| Crystal | Symmetry | Case | Method | WF [eV] | expt. |
|---|---|---|---|---|---|
| La6N3SeS2 | C2/m | (100) surface, ending in La over NS | r2SCAN | 1.86 | - |
| TiRhPtIn(101) surface | No. 119 | Ti-terminated, with Rh beneath | r2SCAN | 3.17 | - |
| hcp Zn(0001) surface | - | Zn-terminated, with Zn beneath | r2SCAN | 4.11 | work function 4.4 eV (single crystal, (0001) face, photoemission) |
| Nb₅Ge(110) surface | No. 65 | Nb-terminated, with Nb and Nb beneath | r2SCAN | 3.97 | - |
| NbPSe(011) surface | No. 71 | Se-terminated, with P beneath | r2SCAN | 5.33 | - |
| ZrCoP(100) surface | No. 62 | P-terminated, with Co beneath | r2SCAN | 4.56 | - |
| Ti₃C₂N(101) surface | No. 71 | TiC-terminated, with TiN beneath | r2SCAN | 3.68 | - |
| Hf₉Mo₄Si(101̄0) surface | No. 194 | terminated by 2 Hf, with Si beneath | r2SCAN | 3.62 | - |
| CaAgAu₂Ga₂(101̄0) surface | No. 164 | CaAg-terminated, with AuGa beneath | r2SCAN | 3.10 | - |
| CaPdPb(112̄1) surface | No. 189 | terminated by a half layer of Pd, with 2 Pd beneath | r2SCAN | 3.55 | - |
| cubic SrRuO₃(221) surface | No. 221 | SrO-terminated, with RuO₂ beneath | r2SCAN | 2.99 | SrRuO3 (Pnma): work function 5.3 eV (approximate value) |
| Mo₆SbS₈(112̄0) surface | No. 148 | terminated by a half layer of S, with a half layer of S and Mo beneath | r2SCAN | 5.31 | - |
| Sc11Si10 | I4/mmm | (101) surface, ending in 2 Sc over 2 Si | r2SCAN | 3.35 | - |
| L21 Zr₂TiAl(111) surface | - | terminated by a half layer of Ti, with Zr beneath | r2SCAN | 3.34 | - |
| ZrSn2 | Fddd | (001) surface, ending in ZrSn2 over ZrSn2 | r2SCAN | 3.98 | - |
| Ni3Si | Pm-3m | (110) surface, ending in half a plane of Ni over NiSi | r2SCAN | 4.29 | - |